BiBr3 (P21/c): calculated and measured properties

Volume. Calculations give 33.46 Å³/atom with LDA, 35.22 Å³/atom with PET-MAD-S 1.6+D3(BJ) (machine-learned potential), 35.66 Å³/atom with PBE+D3(BJ), 32.67 Å³/atom with r²SCAN+D4, 30.02 Å³/atom with HSE06+D3 and 31.34 Å³/atom with r²SCAN+rVV10. In the lab it is 33.01 Å³/atom (diffraction).